Simulation summary

formula, symmetry, measured, theory, remark, calculated VBM–CBM gap [eV]
KNbTe2, P21/m, -, DFT-HSE06, -, 0.0
Co1 Cs1 Mn2 O6, "C2/m, no. 12", -, r2SCAN+U, -, 2.5
MgCo2O4, Imma, -, DFT-HSE06, -, 2.5
Cr2 F1 O4, "C2/c, no. 15", -, DFT-HSE06, -, 2.9
Lu2 S2 Te1, "Immm, no. 71", -, DFT-HSE06, -, 2.4
Al3 Be4 C7 N3 Si5, "R3m, no. 160", -, DD-r2SCANH, -, 2.0
In4Se5, C2, -, DFT-HSE06, -, 1.0
Bi3 S6 Sc1, "R-3, no. 148", -, r2SCAN+rVV10, -, 1.9
B1 O3 Pr1, "P-1, no. 2", -, DFT-HSE06, 4f levels left out, 6.7
Al2 Ge1 Hg1 Sb4, "I-42m, no. 121", -, DFT-r2SCAN, -, 0.4
In3Sn3RuSi2AsO8, R3m, -, r2SCANh, -, 2.5
Cd1 Mg2 Te4 Zn1, "Cm, no. 8", -, DFT-HSE06, -, 2.2
Cu1 O3 Ta1, "R-3c, no. 167", "band gap = 2.23 eV (powder, diffuse reflectance)", r2SCAN+rVV10, -, 0.9
As1 K1 Li1 Na1, "Pmn2_1, no. 31", -, DFT-HSE06, -, 0.9
In1 Sb2 Se4 Te2 Tl3, "P3m1, no. 156", -, DFT-HSE06, -, 0.2
Er4 O24 Rb1 Ta2 Tl1 W4, "P2_1, no. 4", -, PBE0, 4f levels left out, 6.6
Al1 In1 O3, "Pna2_1, no. 33", -, DFT-HSE06, -, 4.1
Cs1 F6 Lu1 Zn1, "Pnma, no. 62", -, PBE0, -, 8.2
Bi6 Ca1 S4, "R-3m, no. 166", -, DFT-r2SCAN, -, 0.0
HgCd2BeTe4, I-42m, -, r2SCAN+rVV10, -, 1.1
GeAs2Se4, R-3m, -, DFT-HSE06, -, 0.8
Li2 Mg1 Nb2 O8 Ta2, "P2/m, no. 10", -, DD-r2SCANH with spin-orbit coupling, -, 2.5
Ca2 Pb1 S3, "P-3m1, no. 164", -, DD-RSH-CAM with spin-orbit coupling, -, 2.8
Be1 Cu2 Se4 Si1, "I-42m, no. 121", -, DFT-r2SCAN, -, 1.0
HfMoS2, R3m, -, rev-vdW-DF2, -, 0.0
jadeite (NaAlSi2O6), -, -, DFT-HSE06, -, 7.4
NaSrCa2Nb4O12, Pmmn, -, DFT-r2SCAN, -, 0.0
BeAl2GeAs4, I-42m, -, DFT-HSE06, -, 1.5
rhombohedral As2Te3, -, "As2Te3 (amorphous): optical gap = 0.83 eV (300 K, liquid quenched)", r2SCAN+rVV10, -, 0.3
TlPb4LaSe6, I41/amd, -, r2SCAN+rVV10, -, 0.6
O4 Pt1 Zr1, "Cmmm, no. 65", -, DD-RSH-CAM with spin-orbit coupling, -, 2.9
Cs1 Ge6 Te6 Ti6, "Fmmm, no. 69", -, DFT-r2SCAN, -, 0.0